Computed values

[SevenNet-l3i5 (machine-learned potential)] MnCu3Te2Se2 [Cmm2, #35]: lowest optical phonon at the zone centre (negative if imaginary) = 51.22 cm⁻¹
[PBEsol+D3] CuAlTe2 (copper aluminum ditelluride) [P4_2/m, #84]: mean electron mass = 0.57 m_e
[r²SCAN] VNiCoGa [F-43m], on the lattice of VIrCoGa: density of states within about 0.2 eV of the Fermi level = 0.923 states/eV per atom, mean Fermi velocity = 1.450 10⁵ m/s, spin polarisation near the Fermi level = 83.67 %, largest spin moment on one atom = 1.431 μB
[TM] CaMnAu2 [Fm-3m, #225]: net moment = 1.10 μB/atom
[MACE-MPA-0 (machine-learned potential)] Fe2Ir [Cmcm, #63] (remark: not the ground state; without LO-TO splitting): top optical phonon = 185 cm-1
[r²SCAN] K2Hf2O5 [C2/m, #12]: density = 5.298 g/cm³, mean distance to the nearest neighbour = 2.091 Å, lattice constant a = 12.25 Å, lattice constant b = 3.923 Å, lattice constant c = 6.791 Å, β of the conventional cell = 98.26 °
[r²SCAN] Bi6TeO12 [R-3, #148]: volume = 15.6 Å³/atom
[TASK] SrPd2In [Pmma, #51]: density of states within about 0.2 eV of the Fermi level = 0.342 states/eV per atom
[r²SCAN] Na2SiMoN4 [I-4]: energy of formation = -0.78 eV/atom
[mTASK] Fe2Ru9Cu [P4/mmm, #123] (remark: doubtful): net moment = 0.06 μB/atom
[PBEsol] Pb3HgTe4 [P4/mmm], at 4 GPa (remark: doubtful: the average over energy may be far from the value at the Fermi level itself, and can even change the other way): density of states within about 0.2 eV of the Fermi level = 0.321 states/eV per atom
[LDA] FeGeAl [I4mm, #107]: volume = 12.5 Å³/atom
[HSE06] 15R-zinc sulfide, -1.5% uniaxial strain along [0001]: volume = 19.9 Å³/atom; vs experiment: unstrained ZnS (15-layer polytype, R3m): volume = 19.85 Å³/atom (diffraction)
[PBEsol] C4H7I2NTe2 [Cc, #9] (remark: doubtful): mean electron mass = 1.89 m_e
[r²SCAN] Ti6C [P-31m, #162], on the lattice of Hf6C: density of states within about 0.2 eV of the Fermi level = 0.959 states/eV per atom
[r²SCAN] TiNi2 [Immm], on the lattice of VNi2: computed band gap = 0.00 eV
[rVV10] ErSeBr [Pmmn] (remark: not the ground state): net moment = 0.99 μB/atom
[r²SCAN] Cu2Al3 [P-3m1], +0.8% uniaxial strain along [1-100]: lattice constant a = 4.119 Å, lattice constant c = 4.987 Å, density = 4.743 g/cm³, mean distance to the nearest neighbour = 2.456 Å, shortest distance from Al to its first shell of neighbours = 2.445 Å, longest distance from Al to its first shell of neighbours = 2.972 Å; vs experiment: unstrained Cu2Al3 (P-3m1): a = 4.106, c = 5.094 Å (powder)
[HSE06] Sn4Pb2STe5 [P3m1, #156], +1.5% uniaxial strain along [11-20] (remark: doubtful: the cells may differ in a second way, such as a distortion that only some of them made, so their differences needn't come from the stated change): computed band gap = 0.58 eV
[r²SCAN] CoCu2Al4 [Cmmm]: density of states within about 0.2 eV of the Fermi level = 0.273 states/eV per atom
[PBEsol] Fe2Pt2PdNi2 [C2/m, #12], +0.5% uniaxial strain along [001]: longest distance from Pd to its first shell of neighbours = 2.677 Å, mean transverse strain = -0.181 %
[optPBE-vdW] HgTe (mercury telluride) [P6_3/mmc, #194] (remark: doubtful): mean Fermi velocity = 2.284 10⁵ m/s
[PET-OMat-S+D3(BJ) (machine-learned potential)] Cd3Zn3SSe5 [P3m1, #156]: lowest optical phonon at the zone centre (negative if imaginary) = 22.92 cm⁻¹
[SCAN] Eu2AuGe [Fm-3m, #225]: net moment = 3.35 μB/atom
[v2-sregTM] Co7Ni2 [P-31m]: density of states within about 0.2 eV of the Fermi level = 0.986 states/eV per atom, spin polarisation near the Fermi level = -70.57 %, largest spin moment on one atom = 1.833 μB
[r²SCAN] CrRh5 [Cmmm, #65]: density of states within about 0.2 eV of the Fermi level = 0.904 states/eV per atom, spin polarisation near the Fermi level = 24.17 %, largest spin moment on one atom = 2.539 μB
[PBEsol] In5GaAs4Sb2 [P3m1, #156]: volume = 29.4 Å³/atom
[PBEsol+D3(BJ)-ATM] SrGeH6 [Fm-3m] (remark: doubtful): hole mass (harmonic mean over directions) = 0.783 m_e
[LDA] RhPt5Ag4 [P4/mmm, #123] (remark: doubtful: it includes the strain energy of another functional's geometry): energy of formation = 0.07 eV/atom
[mBEEF] Ca3Al2O6 (tricalcium aluminate) [I4/mmm, #139] (remark: doubtful: it includes the strain energy of another functional's geometry): energy of formation = -3.26 eV/atom; vs experiment: Ca3Al2O6 (Pa-3): formation enthalpy = -3.3805 eV/atom (298.15 K)
[PBEsol+U] Rb3MnO4 [I-42m, #121], at 0.5 GPa: net moment = 0.25 μB/atom
[r2SCAN+rVV10] Sc3NiGa3Ge2 [P-62m, #189]: energy of formation = -0.76 eV/atom